AgMoP2S6 (P2/c); DFT (LDA) (remark: doubtful: it includes the strain energy of another functional's geometry); formation enthalpy -0.45 eV per atom
monoclinic Mg$_{2}$Cd$_{2}$Se$_{3}$Te (C2); WC; formation enthalpy -0.79 eV per atom
AmO2 (P42/mnm); DFT-PBEsol; formation enthalpy -3.02 eV per atom; vs measured: AmO2 (Fm-3m): formation enthalpy = -932.3 kJ/mol (298 K, solution calorimetry)
Ru4LiGaGe2 (P4/mmm); SCAN (remark: doubtful: it includes the strain energy of another functional's geometry); formation enthalpy -0.24 eV per atom
ScHfSb (P4/nmm); WC; formation enthalpy -0.70 eV per atom
hexagonal YNi$_{2}$Ge (P6$_{3}$/mmc); DFT-r2SCAN; formation enthalpy -0.62 eV per atom
orthorhombic Ta$_{2}$Zn$_{3}$Al$_{3}$ (Pmmm); MS-B86bl (remark: doubtful: it includes the strain energy of another functional's geometry); formation enthalpy -0.18 eV per atom
Ce2TiO6 (P-3m1); optB86b-vdW (remark: doubtful: it includes the strain energy of another functional's geometry); formation enthalpy -3.41 eV per atom
Ag2HfCl6 (R-3); r2SCAN+D3(BJ); formation enthalpy -1.49 eV per atom
monoclinic Y$_{2}$ScGaN$_{4}$ (C2/m); DFT-PBEsol; formation enthalpy -1.41 eV per atom
tetragonal YAg$_{2}$Pb$_{2}$ (I4/mmm); DFT-PBEsol; formation enthalpy -0.08 eV per atom
monoclinic PbSn$_{2}$CdS$_{4}$ (P2/m); SCAN+rVV10 (remark: doubtful: it includes the strain energy of another functional's geometry); formation enthalpy -0.52 eV per atom
Ta2WAl (P4/mmm); RPA@r2SCAN; formation enthalpy -0.12 eV per atom
orthorhombic EuPd (Cmcm); optPBE-vdW (remark: doubtful: it includes the strain energy of another functional's geometry); formation enthalpy -0.76 eV per atom
triclinic Ag$_{3}$Cu$_{3}$P$_{2}$S$_{8}$ (P1); DFT-HSE06; formation enthalpy -0.34 eV per atom
hexagonal HfZrN$_{2}$ (P-6m2); r2SCAN+SOC (remark: doubtful: it includes the strain energy of another functional's geometry); formation enthalpy -1.88 eV per atom